First-principles data

MoIrCo5Al in No. 38, biaxial ε∥ = -0.5%, (100) plane by GAM → average volume per atom 11.8 Å³ per atom
KAlTe2 in No. 84, biaxial ε∥ = +1.5%, (001) plane by PBEsol → average volume per atom 47.3 Å³ per atom
WCoSi in No. 216 by SevenNet-l3i5 (machine-learned potential) → average volume per atom 14.3 Å³ per atom
lead pyrotantalate in No. 12 by SG4 → average volume per atom 18.1 Å³ per atom
arsenic(III) oxide in No. 160, -1% axial strain in the [1-100] direction by HSE06+D3 → average volume per atom 18.4 Å³ per atom [measured: unstrained As2O3 (P21/c): volume 15.41 Å³/atom (diffraction)]
Mn6GaGe in P4/mmm, +1% biaxial strain in the (100) plane by HSE06 (remark: doubtful) → average volume per atom 16.5 Å³ per atom
C12H16Cl2AuN4O8 in No. 2 by HSE06+D3(BJ) → average volume per atom 10.0 Å³ per atom
Ti3Te in No. 223 by MS-PBEl → average volume per atom 17.4 Å³ per atom